First-principles data

[r²SCAN] WNiRu in Cmmm: average DOS within approximately ±0.2 eV of the Fermi level = 1.017 states/eV per atom
[HSE] V4O9 in Pnma (remark: doubtful: the cell isn't fully relaxed): average volume per atom = 12 A^3/atom [lab value: volume 11.76 Å³/atom (diffraction)]
[r2SCAN+D3(BJ)] COS in R3m, at 1 GPa (remark: without LO-TO splitting): highest Γ-point phonon frequency = 2051 cm^-1 [lab value: COS (R3m): highest zone-centre phonon 2004 cm⁻¹ (film, 65 K, infrared transmission at normal incidence)]
[SCAN0] Li2Bi2ZrO4Se2 in I4/mmm: calculated smallest valence-to-conduction band gap at the same k-point = 3.776 eV
[optB88-vdW+U] C6H15Cl3CuN2O in Pna21: largest local spin magnetic moment μ_spin = 0.604 Bohr magnetons
[LDA] NiAs-type niobium monosulfide, started as NiAs type: single-crystal elastic constant C13 = 159.9 GPa, single-crystal elastic constant C33 = 384.8 GPa, single-crystal elastic constant C44 = 197.2 GPa, ν (Hill average) = 0.270, longitudinal wave speed c_L in a polycrystal = 7.200 km/s, shear sound speed (polycrystalline) = 4.040 km/s
[rVV10] uranium dibismuthide in P4/nmm (remark: not the ground state): magnetic moment per atom = 0.7 Bohr magnetons per atom
[HSE06+D3] C6Cl2N4S2 in P21/c, at 6 GPa: calculated E_g = 1.3 eV
[rev-vdW-DF2] ZrTiSe2Te2 in P3m1, at 1.5 GPa: average volume per atom = 25 A^3/atom
[CHGNet 0.3.0 (machine-learned potential)] Zr5WZn2 in I4/mmm, -2% biaxial strain in the (110) plane: average volume per atom = 20 A^3/atom
[r²SCAN] NbMoTi2O8 in C222, -1.5% biaxial strain in the (001) plane: average volume per atom = 12 A^3/atom
[HSE] Co2PdFe4 in I4mm, +1.6% biaxial strain in the (110) plane: magnetic moment per atom = 2.3 Bohr magnetons per atom
[r²SCAN] Rb2NiF5 in P4/mmm, spins alternating (001) planes: largest local spin magnetic moment μ_spin = 0.832 Bohr magnetons, E − E(FM start) = -115.9 meV per Ni atom
[MS1] LaAuZnAs2 in P3m1 (remark: doubtful: it includes the strain energy of another functional's geometry): enthalpy of formation = -0.8 eV/atom
[M08-SO] CO2 in P42/mnm: calculated smallest valence-to-conduction band gap at the same k-point = 11.52 eV
[PBEsol+SOC] FeNi3 in I4/mmm: average DOS within approximately ±0.2 eV of the Fermi level = 0.996 states/eV per atom, largest local spin magnetic moment μ_spin = 2.741 Bohr magnetons, largest orbital moment magnitude on any atom = 0.057 Bohr magnetons [lab value: FeNi3 (phase not stated): ordered moment 2.97 μB (for Fe, ordered alloy, order about 0.9 assumed, neutron diffraction)]